Lattice constant c: calculated and measured

### TiAg (P4/mmm)
| source | value | notes |
|---|---|---|
| measured | 4.077 Å | diffraction |
| r2SCAN | 4.243 Å | calculated |
| PBEsol | 4.227 Å | calculated |

### ThNi2P2 (P4/nmm)
| source | value | notes |
|---|---|---|
| measured | 9.08 Å | Guinier X-ray powder diffraction |
| r2SCAN | 8.957 Å | calculated |

### anti-ThCr2Si2-type Er2BiO2
| source | value | notes |
|---|---|---|
| measured | 13.159 Å | 295 K, powder X-ray diffraction |
| PBEsol | 13.89 Å | calculated |

### CoC6N6H3 (P-31m)
| source | value | notes |
|---|---|---|
| measured | 5.718 Å | 8 K, neutron powder diffraction |
| measured | 5.7 Å | trigonal |
| HSE06 | 5.531 Å | calculated |
| r2SCAN | 5.6 Å | calculated |

### AuLiF6 (R-3)
| source | value | notes |
|---|---|---|
| measured | 13.716 Å | 299 K, synchrotron powder XRD |
| measured | 13.704 Å | - |
| r2SCAN | 13.64 Å | calculated |
| PBEsol | 13.64 Å | calculated |

### CaGaGeH (P3m1)
| source | value | notes |
|---|---|---|
| measured | 4.8 Å | diffraction |
| PBEsol | 4.656 Å | calculated |
| r2SCAN | 4.774 Å | calculated |
| PBE | 4.81 Å | calculated |

### BaCuP (P63/mmc)
| source | value | notes |
|---|---|---|
| measured | 9.006 Å | X-ray diffraction |
| PBEsol | 9.135 Å | calculated |
| r2SCAN | 9.194 Å | calculated |
| PBE | 9.243 Å | calculated |
| LDA | 9.152 Å | calculated |

### MnN (I4/mmm)
| source | value | notes |
|---|---|---|
| measured | 4.175 Å | synchrotron powder X-ray diffraction |
| PBEsol | 4.039 Å | calculated |